Ni2CuGa (space group I-4m2) / DFT (PBEsol) / elastic stiffness c13 167.9 GPa / elastic stiffness c33 231.4 GPa / elastic stiffness c44 95.59 GPa / intraband plasma frequency ωp (isotropic average) 5.601 eV / intraband plasma frequency ωp (E ∥ ab) 4.979 eV / unscreened plasma frequency along c 6.671 eV
Ta2ZnAl (space group Amm2, no. 38), (001) plane strained biaxially by +3% / PET-MAD-S 1.6 (machine-learned potential) (remark: without LO-TO splitting) / maximum zone-center phonon frequency (no LO-TO splitting) 362 cm⁻¹
Pt3Ni2Au (space group P4/mmm), at 10 GPa / DFT (r2SCAN) (remark: doubtful; without LO-TO splitting) / maximum zone-center phonon frequency (no LO-TO splitting) 264 cm⁻¹
ordered NaBr0.75I0.25 (space group I-42m, no. 121) / r²SCAN+D3(BJ)-ATM (remark: doubtful: it includes the strain energy of another functional's geometry) / E_form -1.77 eV atom⁻¹
chalcopyrite silver aluminium telluride / PET-MAD-S 1.6 (machine-learned potential) / volume per atom 30.7 Å³ per atom; vs observed: volume = 29.31 Å³/atom (diffraction)
VNi2Sn (space group Fm-3m), on the lattice of NbNi2Sn / PBEsol+SOC / net magnetization 0.26 μB per atom
Rb2NaRhI5Br (space group Cm, no. 8) / DFT (r2SCAN) / E_form -1.29 eV atom⁻¹
ordered Ta0.5Nb0.5Ru2Rh (space group P4/mmm, no. 123) / DFT (PBEsol) / room-temperature resistivity 11.9 μΩ cm
Pd3Nb2O8 (space group P-1, no. 2) / DFT (PBEsol) / volume per atom 13.3 Å³ per atom
zinc germanium arsenide (space group P-4m2, no. 115) / DFT (PBEsol) / lowest zone-center optical phonon frequency (negative if imaginary) 65.96 cm⁻¹ / κl,avg (300 K) 21.66 W m⁻¹ K⁻¹ / basal-plane (⊥ c) lattice thermal conductivity at T = 300 K 22.76 W m⁻¹ K⁻¹ / c-axis component of the lattice thermal conductivity tensor at 300 K 19.46 W m⁻¹ K⁻¹ / average κL at 300 K (isotopically pure) 22.48 W m⁻¹ K⁻¹; vs observed: ZnGeAs2 (I-42d): thermal conductivity = 11 W/(m K) (300 K), thermal conductivity = 0.11 W/(cm K) (300 K)
VAu5 (space group P2/m, no. 10), (001) plane strained biaxially by +1.5% / PBEsol+SOC / average DOS within approximately ±0.4 eV of the Fermi level 0.719 states/eV per atom / max. atomic spin moment ms 2.264 μB / maximum magnitude of the site-projected orbital moment 0.063 μB
ZrTi2O (space group Cmmm) / DFT (r2SCAN) / volume per atom 14.8 Å³ per atom
Ti2MoAl2 (space group C2/m, no. 12) / hybrid DFT (HSE06) / Debye temperature (elastic) 520.0 K
ZrNiSi (space group P-62m) / WC / average DOS within approximately ±0.2 eV of the Fermi level 0.543 states/eV per atom
Sn2Hg3Se2Te3 (space group R3m, no. 160) / DFT (PBEsol) / volume per atom 26.7 Å³ per atom
KCdSbBr3Cl3 (space group P1, no. 1) / DFT (PBEsol) / isotropic aggregate VS 1.187 km/s / Debye temperature (elastic) 124.1 K